With PBEsol, we obtain for Li2CdSnS4 (I-42m) (biaxially strained by -1.5% in the (001) plane) (remark: without LO-TO splitting) a maximum zone-center phonon frequency (no LO-TO splitting) of 382 cm-1.

Calculations on Ba2SiGeO6 (P2_1) with PBEsol yield an average volume per atom of 16.3 Å^3/atom.

With r²SCAN, we obtain for MgTiGa2 (P4/mmm) a lattice parameter a of 4.077 Å, a c-axis lattice parameter of 3.894 Å, a theoretical density of 5.429 g cm⁻³, a mean nearest-neighbor separation of 2.819 Å, a shortest Ti–neighbor distance in the first coordination shell of 2.819 Å and a longest Ti bond length in the first coordination shell of 2.883 Å.

Calculations on hexagonal MnCoGe (P63/mmc) (+0.8% biaxial strain in the (10-10) plane) with PET-OMat-S (machine-learned potential) (remark: without LO-TO splitting) yield a maximum zone-center phonon frequency (no LO-TO splitting) of 285 cm-1.

Calculations on K2TeBr4I2 (I4/m) (-1.5% biaxial strain in the (001) plane) with HSE06 yield a calculated minimum vertical band gap of 2.725 eV.

Calculations on TlNbOBr4 (C2) with rVV10 yield a lowest optical-branch frequency at the BZ center (negative for an imaginary mode) of 28.24 cm-1.

Calculations on NiCuAs2 (P-3m1) with HSE06 yield a compression modulus of 113 GPa.

Calculations on PtRh3 (Pmm2) with BEEF-vdW yield a formation energy of 0.05 eV per atom.

With r²SCAN, we obtain for GaNbF6 (Fm-3m) (remark: doubtful) a conduction-band effective mass of 6.84 m₀.

Calculations on Si4C3Ge (I-42m) with PBEsol yield a lowest optical-branch frequency at the BZ center (negative for an imaginary mode) of 207.9 cm-1.

Calculations on Sc6NiPd2Zn3 (Cmmm) with HSEsol yield a density of electronic states g(E) within roughly 0.4 eV on either side of the Fermi level of 0.500 states/eV per atom and a highest zone-center phonon frequency of the computed cell of 267.0 cm-1.

When V (Im-3m) is measured, the volume is 13.94 Å³/atom (diffraction). Calculations on V (Im-3m) (started as bcc) with HSE06 yield an average volume per atom of 13.0 Å^3/atom.

Calculations on AuPd2In (P4/mmm) with PBEsol yield a compression modulus of 168 GPa.

With rVV10, we obtain for germanium(II) oxide (P6_3mc) a calculated band gap of 1.43 eV.

With r²SCAN, we obtain for GeCSi6 (Pm) a theoretical density of 2.976 g cm⁻³, a mean nearest-neighbor separation of 2.152 Å, a lattice parameter a of 6.069 Å, a cell length b of 3.639 Å, a c-axis lattice parameter of 6.396 Å and a conventional unit cell angle β of 90.46 deg.

Calculations on OsGaTl (I4mm) with r²SCAN yield a calculated band gap of 0.00 eV.

With rVV10, we obtain for Hf2TaReS4Se4 (C2/m) a formation energy of -0.97 eV per atom.

Calculations on hexagonal tungsten carbide (P-6m2) with r²SCAN (remark: without LO-TO splitting) yield a maximum zone-center phonon frequency (no LO-TO splitting) of 620 cm-1.

With rVV10, we obtain for ReMoS3Te (P3m1) a C33 of 57.93 GPa, a C44 of 11.90 GPa and a Poisson's ratio νH in the Hill approximation of 0.262.

With r²SCAN, we obtain for Ta3Cr5 (P4/mmm) (remark: without LO-TO splitting) a maximum zone-center phonon frequency (no LO-TO splitting) of 351 cm-1.

With MACE-MPA-0 (machine-learned potential), we obtain for MnPSe (Pmn2_1) (remark: doubtful: it relaxed to a cell whose proportions differ from the given one's by over 8%; without LO-TO splitting) a maximum zone-center phonon frequency (no LO-TO splitting) of 271 cm-1.

With PBEsol+DMFT, we obtain for Zr2CrFe3 (R-3m) (remark: not the ground state) a highest long-lived on-site d-electron moment in the paramagnetic (PM) phase of 0.946 Bohr magnetons, a largest unscreened (instantaneous) d-shell local moment of 2.350 Bohr magnetons and a m*/m_band of 2.096.

Calculations on Hf2CrN (Immm) with PBEsol+SOC yield a magnetic moment per atom of 0.08 Bohr magnetons per atom.

With r²SCAN, we obtain for SrCaSn2TeS3 (Pm) (remark: doubtful) a low-frequency dielectric constant of 22.6.